Simulation summary

PtSi2C2Sn (Imm2), uniaxially strained by -1% along [100]; DFT (PBE); lattice constant a 3.044 Å; lattice constant b 3.221 Å; lattice constant c 17.46 Å; density 7.644 g/cm³; mean distance to the nearest neighbour 2.004 Å; shortest distance from Pt to its first shell of neighbours 2.385 Å
Ge6O (P-31c); DFT (PBEsol); lattice constant a 5.336 Å; lattice constant c 9.403 Å; density 6.471 g/cm³; mean distance to the nearest neighbour 2.331 Å
SnSb2Te4 (R-3m), ε_biax = +1.6% in the (0001) plane; rev-vdW-DF2; lattice constant a 4.436 Å; lattice constant c 40.75 Å; density 6.260 g/cm³; mean distance to the nearest neighbour 3.100 Å; shortest distance from Te to its first shell of neighbours 3.047 Å; longest distance from Te to its first shell of neighbours 3.216 Å [experiment: unstrained SnSb2Te4 (R-3m): a = 4.31, c = 41.7 Å (diffraction); unstrained SnSb2Te4 (trigonal, R-3m): density = 6.493 g/cm³ (calculated from lattice parameters)]
beta-Zr2N2S, uniaxially strained by -1.5% along [1-100]; DFT-LDA; lattice constant a 3.538 Å; lattice constant c 12.66 Å; density 5.804 g/cm³; mean distance to the nearest neighbour 2.225 Å; shortest distance from Zr to its first shell of neighbours 2.094 Å; longest distance from Zr to its first shell of neighbours 2.168 Å [experiment: unstrained Zr2N2S (P63/mmc): a = 3.611, c = 12.818 Å (diffraction)]
Mo4S3Te5 (Pm), ε_biax = -1.5% in the (001) plane; PBE+D3(BJ); lattice constant a 5.989 Å; lattice constant b 3.287 Å; lattice constant c 13.07 Å; density 7.219 g/cm³; mean distance to the nearest neighbour 2.554 Å; shortest distance from Te to its first shell of neighbours 2.695 Å
Al4Pd4CoBa2 (Cmce); DFT (PBE); lattice constant a 10.01 Å; lattice constant b 14.42 Å; lattice constant c 6.193 Å
HgZn3Se4 (Pm), ε_biax = -0.5% in the (010) plane; DFT (PBEsol); lattice constant a 6.653 Å; lattice constant b 4.074 Å; lattice constant c 7.023 Å; density 6.215 g/cm³; mean distance to the nearest neighbour 2.460 Å; shortest distance from Se to its first shell of neighbours 2.410 Å
monoclinic BaBiO3 (C2/m); DFT (PBE); lattice constant a 10.75 Å; lattice constant b 6.213 Å; lattice constant c 6.263 Å; density 7.670 g/cm³; mean distance to the nearest neighbour 2.287 Å; β of the conventional cell 125.3 ° [experiment: a = 4.354 Å (perovskite, pseudo-cubic cell parameter of monoclinic crystal, powder x-ray diffraction, on the paper's own axes); BaBiO3 (orthorhombic): density = 7.88 g/cm³]
Sb2Se2Te (R3m); PBE+D3(BJ); lattice constant a 4.107 Å; lattice constant c 28.60 Å; density 6.308 g/cm³; mean distance to the nearest neighbour 2.909 Å; shortest distance from Te to its first shell of neighbours 2.965 Å; longest distance from Te to its first shell of neighbours 2.965 Å [experiment: a = 4.112, c = 29.495 Å (diffraction)]
gamma′-Fe4C, uniaxially strained by -1.5% along [111]; DFT (PBE); lattice constant a 3.780 Å; density 7.241 g/cm³; mean distance to the nearest neighbour 2.043 Å; shortest distance from C to its first shell of neighbours 1.890 Å; longest distance from C to its first shell of neighbours 1.890 Å; mean transverse strain 0.695 %
MoNbN2 (P-6m2); DFT (PBEsol); lattice constant a 2.929 Å; lattice constant c 5.434 Å; density 8.918 g/cm³; mean distance to the nearest neighbour 2.163 Å
V2CoSe4 (C2/m); r2SCAN meta-GGA; lattice constant a 12.73 Å; lattice constant b 3.387 Å; lattice constant c 6.103 Å; density 6.729 g/cm³; mean distance to the nearest neighbour 2.415 Å; β of the conventional cell 116.6 °